Computed values

Crystal & Space group & System & Theory & Remark & Formation energy from the elements [eV/atom] & measured \\
\hline
TaW$_{3}$S$_{8}$ & P$\bar{6}$m2, no. 187 & - & PET-OMat-S (machine-learned potential) & doubtful: it includes the strain energy of another functional's geometry & -0.86 & - \\
Ga4P2AsSb & R3m & - & PBE & - & -0.28 & - \\
W$_{2}$MoVS$_{8}$ & Pmm2, no. 25 & - & optB88-vdW & doubtful: it includes the strain energy of another functional's geometry & -1.05 & - \\
Na$_{2}$GaAlO$_{4}$ & P$\bar{3}$m1, no. 164 & - & SevenNet-l3i5 (machine-learned potential) & - & -1.86 & - \\
dimanganese antimonide & P4/nmm, no. 129 & ferromagnetic configuration & WC & doubtful: it includes the strain energy of another functional's geometry & 0.13 & Mn2Sb (P4/nmm): formation enthalpy = -27 kJ/mol, or -0.095 eV per atom (give or take 0.015, at 298 K, by direct synthesis calorimetry) \\
Co$_{3}$Ni$_{4}$Ge$_{4}$ & P3m1, no. 156 & - & LDA & - & -0.27 & - \\
P$_{2}$Te & P4/nmm, no. 129 & - & PET-OMAD-S (machine-learned potential) & doubtful: it includes the strain energy of another functional's geometry & 0.15 & - \\
Sr2FeTeO6 & I4/m & - & PBEsol & - & -1.99 & - \\
NaTl-type LiCd & Fd$\bar{3}$m, no. 227 & - & PET-OMat-S (machine-learned potential) & - & -0.27 & - \\
InH$_{2}$F & P4/mmm, no. 123 & - & PBEsol & - & -0.63 & - \\
Ga$_{7}$BN$_{8}$ & Pm, no. 6 & - & LDA & doubtful: it includes the strain energy of another functional's geometry & -0.98 & - \\
WPtS4 & I-4 & - & PBE & - & -0.18 & - \\